{"formula": "ZnSeO3", "sg": "Pnma", "xc": "PBE", "volume [Å³ per atom]": 12.1, "observed": "ZnSeO3 (Pbca): volume = 13.40 Å³/atom (diffraction)"}
{"formula": "LiSrBi", "sg": "No. 194", "xc": "r2SCAN", "volume [Å³ per atom]": 29.6}